Simulation summary

HSE06@PBE run on rhombohedral NbTaLiNaO₆ [R3, No. 146] finished: calculated band gap = 5.1 eV
PBE run on trigonal B₃As₂Sb [P3m1, No. 156], neutral V_As center (site 1 of 2), 24-atom cell, μi = μi(pure element) (remark: doubtful: it includes the strain energy of another functional's geometry) finished: formation energy E_f = 4.2 eV
r2SCAN run on tetragonal ordered Hg₀.₂Mg₀.₈Te(100) [I-4, No. 82], 15.3 Å thick film finished: conduction band minimum below the vacuum level = 4.8 eV
PBE+D4 run on tetragonal sodium carbide (NaC) [I4₁/acd, No. 142], (110) surface, 12.0 Å thick film finished: conduction band minimum below the vacuum level = 1.6 eV
PBEsol run on monoclinic ordered TiSi₀.₈₇₅Ge₀.₁₂₅ [P2/m, No. 10], Ga_Si center (site 5 of 5), 1 out of 14 finished: N(E) within ~0.4 eV of EF = 0.594 states/eV per atom
PBE+D3(BJ) run on rhombohedral bismuth(III) telluride, two-dimensional structure, 2-layer finished: cleavage energy = 0.5 J/m2
PBE+D4 run on 3R-gallium(II) selenide, neutral Se_Ga center (site 2 of 2), biaxial ε∥ = -1% on (0001), 28 atoms/cell finished: calculated widest band gap in the vicinity of the Fermi level = 0.740 eV, calculated ε(lowest unoccupied) − ε(highest occupied) = 0.000 eV; vs experiment: undoped GaSe (R3m): band gap = 2.1 eV (Photoluminescence)
PET-OMat-S (machine-learned potential) run on tetragonal Mn₂CsP₂ [I4/mmm, No. 139], neutral V_P center, 25-atom cell, μi = μi(pure element) finished: formation energy E_f = 3.4 eV
PBE run on orthorhombic Mo₂Ta(110) [Fmmm, No. 69], 6.6 Å thick film finished: nearest-neighbor distance averaged over all atoms = 2.632 Å, slab thickness between the outermost nuclei = 5.071 Å, shortest nearest-neighbor distance = 2.586 Å
MACE-MPA-0 (machine-learned potential) run on trigonal GaAl₅Tl₆S₃Se₉ [P31m, No. 157] (remark: doubtful: it includes the strain energy of another functional's geometry) finished: excess enthalpy over a mechanical mixture of P3m1 Tl₂Ga₂SSe₃ and P3m1 Tl₂Al₂SSe₃ = -1.386 meV/atom
LDA run on monoclinic SnHfSe₄ [P2/m, No. 10] finished: N(E) within ~0.2 eV of EF = 0.252 states/eV per atom
PBEsol+D3(BJ) run on tetragonal GaCuI₄ [I-4, No. 82], neutral Ga_Cu center, 30-atom cell, μi = μi(pure element) (remark: doubtful: it includes the strain energy of another functional's geometry) finished: formation energy E_f = -0.1 eV
PBE0 run on orthorhombic Al₂Ga₄P₅As [Pmm2, No. 25], neutral Ga_P center (site 5 of 5), simulation box of 48 atoms (remark: doubtful: the moment doesn't fit the electron count, so bands are partly filled on this k-mesh) finished: calculated widest band gap in the vicinity of the Fermi level = 0.725 eV, calculated ε(lowest unoccupied) − ε(highest occupied) = 0.000 eV, net spin magnetisation per cell = 1 Bohr magnetons, maximum local spin moment = 0.118 Bohr magnetons
PBEsol+D3(BJ) run on hexagonal CuAu(11-20) [P-6m2, No. 187], 8.6 Å thick film (remark: doubtful: it includes the strain energy of another functional's geometry) finished: surface energy γ = 2.3 J/m2
PBE run on Mo₂S₂SeTe, Fe_Mo center (next to 3 S, 2 Se and 1 Te) in a sheet, dopant: Fe, 25% (remark: doubtful) finished: WF = 4.3 eV
PET-OMat-S (machine-learned potential) run on cubic Co₄NbTi [F-43m, No. 216], W_Nb center, 1 out of 4 finished: substitution energy = 0.6 eV